Calculated properties

At the HSE06+D3(BJ) level, Hf4N4At3Br (Fmm2) shows a mean atomic volume of 23.2 Å³ per atom. According to vdW-DF3-opt2, LaAg2Al2 (I4/mmm) has a density of states within about 0.2 eV of the Fermi energy of 0.607 states/eV per atom. According to PBEsol on HSE06 bands + SOC, ZnAlSbS (R3m) (remark: doubtful) has a one-third of the trace of the electron mobility tensor at 300 K of 371.0 cm²/(V s), an electron mobility in the ab plane at 300 K of 312.4 cm²/(V s), an electron mobility μe in the c direction at 300 K of 488.2 cm²/(V s), a μh (300 K, directional average) of 181.0 cm²/(V s), a μh,ab (300 K) of 243.8 cm²/(V s) and an out-of-plane (c-axis) hole mobility at 300 K of 55.35 cm²/(V s). Experimentally, SrTiO3 (Pm-3m) has a formation enthalpy of -400.9 kcal/mol (298 K). According to DFT-r2SCAN, strontium titanium oxide (SrTiO3) (P2_1/m) has a formation energy from the elements of -3.38 eV atom⁻¹. According to PET-OMat-S (machine-learned potential), B2 cobalt aluminide (Pm-3m) has a max. Γ phonon freq. (computed cell) of 382.9 cm⁻¹. In experiments on Zn0.40Cd0.60Te (alloy, F-43m), the band gap is 1.84 eV (film, 4.5 K, exciton photoluminescence plus binding energy). According to PBE0, cadmium zinc telluride (Cd3Zn2Te5) (I-4m2) has a calculated minimum direct band gap of 2.274 eV. According to EV93, CsIBr6 (R-3m) has an average electronic part of the relative permittivity of 5.215 and a directionally averaged long-wavelength refractive index of 2.284. According to DFT (LDA), MgInBr2Cl (P4/mmm) (+1% uniaxial strain along [110]) has a strain energy of 0.292 meV/atom and a σ (uniaxial, tension positive) of 0.410 GPa. According to HSE12s, ZnSc2In intermetallic (Pmmm) has a polycrystalline transverse sound velocity of 2.822 km s⁻¹ and a ΘD (elastic) of 340.1 K. According to r2SCAN+rVV10, scandium indium aluminum oxide (ScInAl2O6) (P-3m1) has a formation energy from the elements of -3.12 eV atom⁻¹. At the HISS level, In6P3AsSb2 (P3m1) (-1.5% uniaxial strain along [1-100]) shows a mean atomic volume of 28.2 Å³ per atom. At the DFT-HSE06 level, Cu2Co intermetallic (P-3m1) shows a density of states within about 0.2 eV of the Fermi energy of 0.344 states/eV per atom, a spin polarization ratio near the Fermi energy of -21.95 % and a maximum spin magnetic moment on a single atom of 2.059 Bohr magnetons.